Simulation summary

compound, space group, system, theory, calculated Eg [eV], lab value
Rb2Cs2Se3S3, "Cm, no. 8", -, SCAN, 1.3, -
ordered Sc0.5In0.5N, "P4/mmm, no. 123", "-3% strain along the [110] axis, no transverse cell relaxation", GW (G0W0@PBE), 1.4, -
M'-YTaO4, P2/c, +2% uniaxial strain along [001], HSE06@PBE, 5.9, "YTaO4 (P2/c): optical gap 5.1 eV (at an unstated temperature, from absorption and luminescence, on a powder)"
Rb4ZrSe4, "P-43m, no. 215", (110) in-plane biaxial strain of -2%, HSE06@PBE, 3.7, -